{"formula": "CdLi3", "sg": "Fm-3m", "xc": "r2SCAN+SOC", "density of states within about 0.2 eV of the Fermi level [states/eV per atom]": 0.427, "mean Fermi velocity [10⁵ m/s]": 8.264}
{"formula": "TiZrPb2O6", "sg": "Pmm2", "case": "+1% biaxial strain in the (001) plane", "xc": "DFT (PBEsol)", "lattice constant a [Å]": 4.047, "lattice constant b [Å]": 8.011, "lattice constant c [Å]": 4.214, "density [g/cm³]": 7.893, "mean distance to the nearest neighbour [Å]": 2.038, "shortest distance from Pb to its first shell of neighbours [Å]": 2.470}
{"formula": "Nb", "sg": "Im-3m", "xc": "PBE+rVV10L", "bulk modulus [GPa]": 176, "measured": "bulk modulus = 170 GPa (polycrystal, 293 K)"}
{"formula": "GaCoPr", "sg": "Pnma", "xc": "DFT (PBE)", "energy of formation [eV per atom]": -0.39}
{"formula": "AgSbTi2O6", "sg": "R3", "case": "-1.5% biaxial strain in the (0001) plane", "xc": "LDA+U", "remark": "doubtful: it relaxed to a cell whose proportions differ from the given one's by over 8%", "energy relative to the unstrained cell [meV/atom]": 3.664, "mean in-plane stress, positive in tension [GPa]": -3.162}
{"formula": "NbSiC2", "sg": "P63mc", "xc": "DFT (PBE)", "density of states within about 0.2 eV of the Fermi level [states/eV per atom]": 0.429}
{"formula": "NbS2", "case": "isolated sheet", "xc": "DFT (PBE)", "density of states within about 0.2 eV of the Fermi level [states/eV per atom]": 0.888}
{"formula": "rock-salt LaS", "sg": "Fm-3m", "xc": "optB88-vdW", "elastic constant C44 [GPa]": 22.42, "Poisson's ratio (Hill average)": 0.289, "longitudinal speed of sound in a polycrystal [km/s]": 4.978, "transverse speed of sound in a polycrystal [km/s]": 2.710, "elastic Debye temperature [K]": 304.8, "measured": "Debye temperature = 276 K (calorimetric, low-temperature specific heat)"}